{"compound": "Sn3Se4", "space_group": "R-3m", "method": "r²SCAN", "electronic DOS in a window of about ±0.2 eV centered on the Fermi energy [states/eV per atom]": 0.396}
{"compound": "Mo1 Ni1 P2 Sr1", "space_group": "I-4m2", "method": "PET-OMat-S (machine-learned potential)", "elastic stiffness constant C44 [GPa]": 29.36, "Hill-averaged Poisson ratio": 0.302, "speed of sound (longitudinal, polycrystalline) [km s⁻¹]": 4.878, "polycrystalline transverse sound velocity [km s⁻¹]": 2.596, "elastic-constant Debye temperature TD [K]": 326.5}
{"compound": "Ru1 Ta2", "space_group": "P4/mmm", "system": "(110) slab, film thickness 4.5 Å", "method": "LDA", "remark": "doubtful", "electronic DOS in a window of about ±0.2 eV centered on the Fermi energy [states/eV per atom]": 1.039}
{"compound": "S1 Se3 Ta1 W1", "space_group": "P3m1", "system": "neutral vacancy on the tungsten sublattice (V_W) (next to 6 Se), 36 atoms per supercell", "method": "v2-sregTM", "electronic DOS in a window of about ±0.4 eV centered on the Fermi energy [states/eV per atom]": 0.569}
{"compound": "Al1 Ga2 Sb3", "space_group": "Pmm2", "system": "gallium-site cadmium (Cd_Ga) (site 2 of 3), 1 of 8 replaced", "method": "N12", "ΔE_sub [eV]": 0.8}
{"compound": "Ga4BNP4", "space_group": "Cm", "system": "neutral P-on-Ga antisite (site 3 of 4), 30-atom cell", "method": "HSE", "calculated largest energy gap near the Fermi level [eV]": 1.059, "calculated energy separation between the highest filled and lowest empty states [eV]": 1.059}
{"compound": "Ag1 Ca2", "space_group": "I4/mmm", "method": "MACE-MPA-0 (machine-learned potential)", "G_Hill [GPa]": 14.50, "Young's modulus E in the Hill approximation [GPa]": 36.21, "elastic stiffness constant C11 [GPa]": 47.81, "elastic stiffness constant C12 [GPa]": 12.73, "elastic stiffness constant C13 [GPa]": 15.40, "elastic stiffness constant C33 [GPa]": 35.08}
{"compound": "Cs2NaBiCl6", "space_group": "Fm-3m", "system": "S substituting for Cl, 1 in 18", "method": "r²SCAN", "unit-cell parameter a [Å]": 10.89, "average distance from the dopant site to its 2 nearest neighbors [Å]": 2.757, "atomic volume change ΔΩ/Ω0 [%]": 0.449}
{"compound": "Hf1 Si2", "space_group": "C2/c", "system": "hafnium-site zinc (Zn_Hf), 1 of 10 replaced", "method": "HSE", "ΔE_sub [eV]": 4.0}
{"compound": "Au1 Ir1 Ti4", "space_group": "P4/mmm", "method": "GGA-PBEsol", "electronic DOS in a window of about ±0.2 eV centered on the Fermi energy [states/eV per atom]": 0.499}
{"compound": "V2Ru", "space_group": "P-3m1", "method": "GGA-PBEsol", "lowest optical-branch frequency at the BZ center (negative for an imaginary mode) [cm-1]": 221.2}
{"compound": "Ge3 O12 Si1 Zn4", "space_group": "P-1", "method": "GGA-PBEsol", "bulk modulus B [GPa]": 227}
{"compound": "1T-SiTe2", "system": "silicon-site manganese (Mn_Si), 1 of 9 replaced", "method": "r²SCAN+rVV10", "remark": "doubtful", "electronic DOS in a window of about ±0.4 eV centered on the Fermi energy [states/eV per atom]": 0.328, "net spin magnetic moment per cell [μ_B]": 2.649}
{"compound": "Al8 Pd4 Sr1", "space_group": "C2/m", "method": "r²SCAN+SOC", "electronic DOS in a window of about ±0.4 eV centered on the Fermi energy [states/eV per atom]": 0.269}
{"compound": "In1 Pb1 Ru1", "space_group": "Imma", "method": "GAM", "remark": "doubtful: the cell and its end members may not have kept one structure", "enthalpy of mixing ΔH_mix from the P4/mmm end members RuIn2 and RuPb2 [meV per atom]": 26.45}
{"compound": "Al1 V1 W1", "space_group": "P3m1", "method": "r²SCAN", "electronic DOS in a window of about ±0.2 eV centered on the Fermi energy [states/eV per atom]": 0.355, "average Fermi velocity [10⁵ m/s]": 4.656}
{"compound": "Al1 Ca4 Zn1", "space_group": "P4/mmm", "system": "neutral aluminum-on-zinc antisite defect (Al_Zn), 24 atoms per supercell", "method": "mBEEF", "electronic DOS in a window of about ±0.4 eV centered on the Fermi energy [states/eV per atom]": 0.643}
{"compound": "CdSnO3", "space_group": "Pnma", "system": "(100) surface, 8.4 Å film", "method": "GGA-PBEsol", "valence band maximum below the vacuum level [eV]": 6.5}
{"compound": "La4 Si4 Ti1 Zr3", "space_group": "I-42m", "method": "PET-OMAD-S (machine-learned potential)", "bulk modulus B [GPa]": 70}
{"compound": "γ-CuMoO4", "space_group": "P-1", "method": "r²SCAN", "largest single-site spin moment (m_max) [μ_B]": 0.690}
{"compound": "Ac1 As1 O1 Zn1", "space_group": "P4/nmm", "system": "(100) slab, film thickness 4.1 Å", "method": "HSE", "CBM depth below vacuum [eV]": 2.9}
{"compound": "Pt3 V1 Zn2", "space_group": "P4/mmm", "method": "LDA", "remark": "doubtful: it includes the strain energy of another functional's geometry", "formation energy per atom [eV per atom]": -0.6}
{"compound": "Al2 Ba1 Ga3 Zn2", "space_group": "Cm", "method": "HSE", "calculated E_gap [eV]": 0.0}
{"compound": "Br3 Cl1 Ga1 O1 Ta1", "space_group": "P1", "method": "rev-vdW-DF2", "mass density [g/cm³]": 5.067, "mean nearest-neighbour (NN) spacing [Å]": 2.442, "unit-cell parameter a [Å]": 6.790, "lattice parameter b [Å]": 7.733, "length of lattice vector c [Å]": 8.310, "average Cl nearest-neighbor distance [Å]": 2.367}
{"compound": "In1 Ru2 Sn1", "space_group": "P4/mmm", "system": "neutral vacancy on the tin sublattice (V_Sn), 32-atom host supercell, chemical potentials taken from the elemental phases", "method": "GGA-PBEsol", "remark": "doubtful", "energy of formation [eV]": 3.4}
{"compound": "CdTe", "space_group": "Pbca", "system": "(110) surface, 9.0 Å film", "method": "LDA", "valence band maximum below the vacuum level [eV]": 5.7, "measured": "CdTe (F-43m): ionisation energy = 5.8 eV ((110) face)"}
{"compound": "Hf5 N6 Sc1", "space_group": "C2/m", "system": "neutral vacancy on the hafnium sublattice (V_Hf) (site 3 of 3), 36 atoms per supercell", "method": "GGA-PBEsol", "electronic DOS in a window of about ±0.4 eV centered on the Fermi energy [states/eV per atom]": 0.217}
{"compound": "Ba1 In6 Pt4", "space_group": "P-6m2", "system": "indium-site aluminum (Al_In) (12-fold site), 1 of 18 replaced", "method": "HSE", "electronic DOS in a window of about ±0.4 eV centered on the Fermi energy [states/eV per atom]": 0.284}
{"compound": "As2 Sc3", "space_group": "Pnma", "method": "r²SCAN", "unit-cell parameter a [Å]": 7.141, "lattice parameter b [Å]": 3.878, "length of lattice vector c [Å]": 14.77, "mass density [g/cm³]": 4.623, "mean nearest-neighbour (NN) spacing [Å]": 2.695, "minimum distance between any two atoms [Å]": 2.677, "measured": "a = 7.142, b = 3.87, c = 14.707 Å (cell quoted from ICSD 611359, on the paper's own axes)"}
{"compound": "Ge1 S7 Ta4", "space_group": "R3m", "system": "two widely spaced dopants", "method": "r²SCAN+SOC", "electronic DOS in a window of about ±0.4 eV centered on the Fermi energy [states/eV per atom]": 0.472}
{"compound": "Ir8 Pd1", "space_group": "I4/mmm", "system": "(001) slab, film thickness 3.8 Å", "method": "r²SCAN", "calculated E_gap [eV]": 0.0}
{"compound": "zincblende GaN", "system": "gallium-site iridium (Ir_Ga), 1 of 16 replaced", "method": "r²SCAN+rVV10", "net spin magnetic moment per cell [μ_B]": 2, "largest single-site spin moment (m_max) [μ_B]": 0.894}